Computed values

Compound	Space group	lab value	Theory	Atomic volume [Å3/atom]
2H-TaSe2	P63/mmc	volume 21.58 Å³/atom (diffraction)	optB86b-vdW	22.2
orthorhombic MgInAsSe	Pmm2	-	DFT-HSE06	27.6
orthorhombic IrP2 (iridium diphosphide)	Fdd2	-	DFT-r2SCAN	15.3
orthorhombic V2Mo2O11	Pmn21	-	r2SCAN+U	13.4